First-principles data

We ran DFT-PBEsol on Cd$_{3}$MgSn$_{2}$O$_{8}$ [Pm] and found that its lattice constant a is 5.490 Å, its lattice constant b is 3.172 Å, its lattice constant c is 9.858 Å, its density is 7.033 g/cm³, its mean distance to the nearest neighbour is 2.118 Å and its β of the conventional cell is 90.08 °.

We ran DFT-r2SCAN on SrAl$_{2}$HfO$_{6}$ [R32] and found that its lattice constant a is 5.250 Å, its lattice constant c is 12.76 Å, its density is 6.802 g/cm³, its mean distance to the nearest neighbour is 1.953 Å, its shortest distance from Al to its first shell of neighbours is 1.848 Å and its longest distance from Al to its first shell of neighbours is 1.962 Å.

When SiC [Amm2] (+1% (001) biaxial strain) is calculated with DFT-PBEsol, the lattice constant a is 3.118 Å, the lattice constant b is 6.349 Å, the lattice constant c is 8.911 Å, the density is 3.019 g/cm³, the mean distance to the nearest neighbour is 1.798 Å and the shortest distance from C to its first shell of neighbours is 1.647 Å. In experiments on unstrained SiC (2H, P63mc), the density is 3.214 g/cm³ (293 K).

When CaAl$_{2}$HfO$_{6}$ [Imm2] (at a pressure of 4 GPa) is calculated with DFT-PBE, the lattice constant a is 5.226 Å, the lattice constant b is 7.418 Å, the lattice constant c is 5.144 Å, the density is 6.136 g/cm³, the mean distance to the nearest neighbour is 1.938 Å and the shortest distance from Ca to its first shell of neighbours is 2.189 Å.

When CdSbSnI [Pmmn] (at a pressure of 1.5 GPa) is calculated with PBE+D3(BJ), the lattice constant a is 4.187 Å, the lattice constant b is 4.247 Å, the lattice constant c is 12.95 Å, the density is 6.920 g/cm³, the mean distance to the nearest neighbour is 3.040 Å and the shortest distance from Sn to its first shell of neighbours is 3.074 Å.

We ran DFT-PBEsol on BeLa$_{3}$PS$_{4}$ [P$\bar{4}$3m] (+3.6% (111) biaxial strain) and found that its lattice constant a is 6.161 Å, its density is 4.166 g/cm³, its mean distance to the nearest neighbour is 2.457 Å, its shortest distance from S to its first shell of neighbours is 2.083 Å, its longest distance from S to its first shell of neighbours is 2.126 Å and its strain normal to the (111) plane is -3.052 %.

We ran DFT-PBEsol on Li$_{2}$MnF$_{6}$ [P$\bar{3}$m1] and found that its lattice constant a is 8.506 Å, its lattice constant c is 4.390 Å, its density is 3.310 g/cm³, its mean distance to the nearest neighbour is 1.852 Å and its shortest distance from Mn to another atom is 1.808 Å. As measured, it has a = 8.42, c = 4.59 Å (diffraction).

We ran DFT-PBE on HfW2TiO8 [Cmm2] (+1.5% biaxial strain in the (001) plane) and found that its lattice constant a is 6.961 Å, its lattice constant b is 6.982 Å, its lattice constant c is 5.842 Å, its density is 8.445 g/cm³, its mean distance to the nearest neighbour is 1.999 Å and its shortest distance from Ti to its first shell of neighbours is 2.014 Å.

When MgZnSe$_{2}$ [P6$_{3}$mc] (+1.2% (0001) biaxial strain) is calculated with DFT-PBE, the lattice constant a is 4.197 Å, the lattice constant c is 13.44 Å, the density is 4.010 g/cm³, the mean distance to the nearest neighbour is 2.522 Å, the shortest distance from Zn to its first shell of neighbours is 2.487 Å and the longest distance from Zn to its first shell of neighbours is 2.544 Å.

We ran DFT-PBE on K6TaNbO16 [C2] and found that its lattice constant a is 10.63 Å, its lattice constant b is 6.900 Å, its lattice constant c is 10.62 Å, its density is 3.300 g/cm³, its mean distance to the nearest neighbour is 1.862 Å and its β of the conventional cell is 99.01 °.

When FeCoB$_{2}$ [Pmn2$_{1}$] (+0.75% (010) biaxial strain) is calculated with DFT-PBEsol, the lattice constant a is 3.008 Å, the lattice constant b is 5.168 Å, the lattice constant c is 3.953 Å, the density is 7.372 g/cm³, the mean distance to the nearest neighbour is 1.958 Å and the shortest distance from Co to its first shell of neighbours is 2.079 Å.

When Pd$_{2}$GeSi [P2$_{1}$/m] (+2.25% (010) biaxial strain) is calculated with DFT-PBEsol, the lattice constant a is 5.762 Å, the lattice constant b is 3.363 Å, the lattice constant c is 6.311 Å, the density is 8.514 g/cm³, the mean distance to the nearest neighbour is 2.465 Å and the shortest distance from Ge to its first shell of neighbours is 2.519 Å.